DFT results

With DFT (r2SCAN), we obtain for Ni7Al (Fm-3m) a C44 of 139.6 GPa, a highest spin moment of any atom of 0.792 μB, a Poisson's ratio νH in the Hill approximation of 0.296, a polycrystalline longitudinal sound velocity of 6.253 km/s, an isotropic aggregate VS of 3.365 km/s and an elastic-constant Debye temperature TD of 506.8 K. With MACE-MPA-0 (machine-learned potential), we obtain for Ni4Pd3In3 (P2/m) a lowest optical phonon frequency at Γ (imaginary shown as negative) of 60.61 cm-1. Calculations on Hg2SiTe4 (I-42m) with r2SCAN+D4 yield a heat of formation of -0.14 eV/atom. With DFT (PBEsol), we obtain for In5Ga3Te8 (Pm) a shortest Te–neighbor distance in the first coordination shell of 2.702 Å and a longest Te bond length in the first coordination shell of 3.409 Å. As measured, TaNi3 (Pmmn) has a volume of 12.34 Å³/atom (diffraction). Calculations on monoclinic TaNi3 with MACE-MPA-0 (machine-learned potential) yield a V/N of 12.4 Å^3/atom. Measurements on C2H10N2O5 (P21212) find a volume of 8.30 Å³/atom (diffraction). Calculations on oxammite (C2H10N2O5) with rVV10 yield a V/N of 8.1 Å^3/atom. Calculations on K2HgSiTe4 (I-42m) (under uniaxial strain of +1.5% in the [001] direction, other dimensions fixed) with hybrid DFT (HSE06) yield an electron effective mass of 0.36 m_e. With hybrid DFT (HSE06), we obtain for Pd8Pb2Bi (C2/m) (remark: doubtful: it includes the strain energy of another functional's geometry) a heat of formation of -0.42 eV/atom. Calculations on InGa3P4 (P3m1) with PBEsol+D3(BJ) yield a calculated minimum direct energy gap of 0.909 eV. With HSEsol, we obtain for K2ZrTaO6 (Fm-3m) (+2.25% (001) biaxial strain) a V/N of 13.8 Å^3/atom. With DFT (LDA), we obtain for Sr2RhCdN (P4/mmm) (under uniaxial strain of +2% in the [001] direction, other dimensions fixed) a density of states within about 0.2 eV of the Fermi energy of 0.405 states/eV per atom, an E(ε) − E(0) of 7.549 meV/atom and a σ (uniaxial, tension positive) of 5.334 GPa. Calculations on orthorhombic CaZrO3 (uniaxial strain ∥ [010]: -1.6%) with DFT (r2SCAN) yield a median optical transition energy E_med of 8.823 eV, an E(ε) − E(0) of 2.894 meV/atom and a σ (uniaxial, tension positive) of -4.247 GPa.